PtB in I4/mmm / TPSS / cell volume per atom 13.8 Å3/atom [experimental value: PtB (P63/mmc): volume 9.91 Å³/atom (diffraction)]
Hf₂TiIr₉ in P-3m1, No. 164 / r²SCAN / cell volume per atom 15.0 Å3/atom